DFT results

Aurivillius-phase barium bismuth tantalate [#139] by SCAN => optical transition energy (median) 6.692 eV
Y3MoO6 [R-3] by TM (remark: doubtful: a missing or small moment may come from starting with too little spin, or none) => electronic density of states near the Fermi level (within about 0.4 eV) 0.592 states/eV per atom
trigonal TaSi2C3 [#156], under 6 GPa by MACE-MPA-0 (machine-learned potential) => atomic volume 11 Å3/atom
monoclinic NiRu4Si5 [#12] by N12 => electronic density of states near the Fermi level (within about 0.2 eV) 0.561 states/eV per atom
tetragonal Zn2Rh4TiMg [#123], P4/mmm atomic arrangement with 100% mixed pairs by N12 => electronic density of states near the Fermi level (within about 0.4 eV) 0.431 states/eV per atom
monoclinic Al5InP5Sb [#8] by AM05 (remark: doubtful: it includes the strain energy of another functional's geometry) => formation energy from the elements -0.4 eV/atom
tetragonal GaIn3Sb4 [#121], under uniaxial strain of +1% in the [110] direction by r2SCAN => lattice parameter along the a axis 6.486 Å, unit cell dimension c 25.64 Å, ρ 5.550 g/cm3, mean distance to the closest neighbouring atom 2.741 Å, shortest bond length from Sb to its first coordination sphere 2.682 Å, longest Sb–X distance (X = first-shell neighbor) 2.851 Å
tetragonal TiZr3Ba4O12 [#123], under 2 GPa by PBEsol (remark: doubtful) => hole eff. mass (directional harmonic avg.) 1.266 mₑ
Ta [Pm-3n] by SCAN+rVV10 => electronic density of states near the Fermi level (within about 0.2 eV) 1.013 states/eV per atom
TiNiPt2AlGa [Amm2] by r2SCAN => electronic density of states near the Fermi level (within about 0.4 eV) 0.653 states/eV per atom, E_rel (reference: Pmm2 ordering, 0% unlike pairs) 3.970 meV atom⁻¹
tetragonal Mg2TiO4 (magnesium orthotitanate) [#139] by MACE-MPA-0 (machine-learned potential) => atomic volume 11 Å3/atom
tetragonal AlWMo2 [#123] by PBEsol => electronic density of states near the Fermi level (within about 0.2 eV) 0.977 states/eV per atom, avg. Fermi velocity vF 3.199 10⁵ m/s, G_VRH 80.27 GPa, aggregate Young's modulus Y (VRH) 216.1 GPa, elastic stiffness constant C11 307.3 GPa, elastic stiffness constant C12 188.7 GPa
tetragonal Zr2Sn2O [#123] by SevenNet-0 (machine-learned potential) (remark: doubtful: the cell is unstable against strain in DFT) => bulk modulus B0 95 GPa
tetragonal Ga4InNaSe8 [#111], using the CuInGa4Se8 cell parameters by PBEsol => mean distance to the closest neighbouring atom 2.441 Å, mean bond length between the Na site and its 4 nearest neighbours 2.669 Å
L12 Pt3V, under 1.5 GPa by v2-sregTM => net magnetic moment μ 0.3 μB/atom; vs measured: Pt3V (Pm-3m) at ambient pressure: saturation moment per atom 0.025 μB (4.2 K, high-field magnetization to 150 kOe)
monoclinic AuS (gold monosulfide) [#14] by vdW-DF3-opt2 => bulk modulus B0 51 GPa
monoclinic Ru2As3P [#6] by GLLB-SC (remark: doubtful) => hole eff. mass (directional harmonic avg.) 0.238 mₑ
tetragonal TiZrGe2O8 [#82] by r2SCAN => calculated bandgap 3.0 eV
B7N4P3 [I-4m2] by PBEsol => formation energy from the elements -0.6 eV/atom
Co2Ni2CuAl5 [P2/m] by r2SCAN => electronic density of states near the Fermi level (within about 0.2 eV) 0.448 states/eV per atom
Al7PSb6 [I-4m2] by HSE06 => calculated bandgap 1.5 eV
W2SO5 [P4mm], +1.2% shear strain between [001] and [110] by r2SCAN => calculated Eg^dir 0.934 eV
rhombohedral OsCsBr6 [#166] by HSE06 => formation energy from the elements -0.7 eV/atom
monoclinic Mo3S4Se2 [#8], (001) in-plane biaxial strain of +3% by M05-2X => calculated Eg^dir 4.108 eV
cubic PtCo4Nb [#216], (001) in-plane biaxial strain of -1.5% by PET-OMat-S (machine-learned potential) => atomic volume 12 Å3/atom
tetragonal AgPd2Cr [#123], under 4 GPa by rVV10 => atomic volume 15 Å3/atom
orthorhombic Al2YLaO6 [#51], Pmma atomic arrangement with 33% mixed pairs by LDA (remark: doubtful: it includes the strain energy of another functional's geometry) => formation energy from the elements -3.7 eV/atom
orthorhombic HfTi3C4 [#65], (001) in-plane biaxial strain of -3% by PBEsol => atomic volume 10 Å3/atom
monoclinic Ti3ZrS8 [#12] by r2SCAN+SOC (remark: doubtful: it includes the strain energy of another functional's geometry) => ΔE vs. R-3m order -0.004 meV atom⁻¹
C2H7NS [Cc], at 4.5 GPa by HSE06+D3 => atomic volume 8 Å3/atom; vs measured: C2H7NS (Cc) at ambient pressure: volume 9.54 Å³/atom (193 K, diffraction)
Ag4SiGeS6 [Cm], at 8 GPa by PBEsol => lattice parameter along the a axis 6.989 Å, b 10.68 Å, unit cell dimension c 5.893 Å, ρ 5.476 g/cm3, mean distance to the closest neighbouring atom 2.213 Å
tetragonal NiPtGeSi [#99] by PET-OMat-S (machine-learned potential) => G_VRH 45.44 GPa, aggregate Young's modulus Y (VRH) 123.8 GPa, elastic stiffness constant C11 157.9 GPa, elastic stiffness constant C12 133.1 GPa, elastic stiffness constant C13 125.5 GPa, elastic stiffness constant C33 311.9 GPa